Calculated properties

r2SCAN gives Na3AsS3 (P213) a mean atomic volume of 22.2 Å3/atom. When it is measured, the volume is 22.45 Å³/atom (diffraction).
r2SCAN gives orthorhombic GaPtNa (Pnma) a mean atomic volume of 18.6 Å3/atom.
r2SCAN+rVV10 gives orthorhombic HgBaRb$_2$Sb$_2$ (Pmc2$_1$) a mean atomic volume of 38.3 Å3/atom.
r2SCAN+D4 predicts that trigonal TiPtS$_4$ (P-3m1) has a mean atomic volume of 19.5 Å3/atom.
r2SCAN+rVV10 gives orthorhombic Ta$_3$CsTe$_3$ (Immm) a mean atomic volume of 30.6 Å3/atom.
r2SCAN+rVV10 gives triclinic Cs$_2$SiAsP (P-1) a mean atomic volume of 33.4 Å3/atom.
r2SCAN gives CsRb(N3)2 (P4/m) a mean atomic volume of 20.3 Å3/atom.
r2SCAN predicts that AuCrS2 (R-3m) has a mean atomic volume of 19.3 Å3/atom. In experiments on AuCrS2 (R3m), the volume is 18.78 Å³/atom (diffraction).
r2SCAN+rVV10 predicts that Ga7Sb5Se2I2 (Imm2) has a mean atomic volume of 30.0 Å3/atom.
r2SCAN predicts that orthorhombic Cd$_2$CuMg$_2$P$_3$ (Imm2) has a mean atomic volume of 20.4 Å3/atom.
r2SCAN+U gives monoclinic CoAg$_2$LiF$_6$ (C2/m) a mean atomic volume of 11.7 Å3/atom.
r2SCAN predicts that NaZnGe (P63/mmc) has a mean atomic volume of 19.4 Å3/atom.
r2SCAN+rVV10 gives rhombohedral Tl$_2$IBr (R-3m) a mean atomic volume of 38.8 Å3/atom.
PBE predicts that tetragonal Os$_2$YCaSi$_2$ (P4mm) has a mean atomic volume of 19.9 Å3/atom.
HSE06+D3 gives YZnCCl (P-3m1) a mean atomic volume of 16.9 Å3/atom.
PBE predicts that trigonal Nb$_2$CaAs$_2$P (P-3m1) has a mean atomic volume of 19.7 Å3/atom.
r2SCAN+rVV10 predicts that hexagonal Sn$_3$NBr$_3$ (P-6) has a mean atomic volume of 31.3 Å3/atom.
r2SCAN predicts that hexagonal CuBa$_3$ (P-6m2) has a mean atomic volume of 51.4 Å3/atom.
r2SCAN+rVV10 gives tetragonal Sn$_2$FeZr$_5$ (I4/mcm) a mean atomic volume of 21.2 Å3/atom.
HSE06 predicts that corundum (Al$_2$O$_3$) has a mean atomic volume of 8.5 Å3/atom. As measured, Al2O3 (R-3c) has a volume of 8.47 Å³/atom (diffraction).
r2SCAN+rVV10 gives SrPtSb-type PtBaAs a mean atomic volume of 25.6 Å3/atom.
r2SCAN predicts that tetragonal BaK$_3$HTe$_2$ (I4mm) has a mean atomic volume of 34.7 Å3/atom.
r2SCAN gives hexagonal RuScSi (P-62m) a mean atomic volume of 15.3 Å3/atom.
r2SCAN+rVV10 predicts that rhombohedral ZnCa$_2$SiI (R3m) has a mean atomic volume of 25.6 Å3/atom.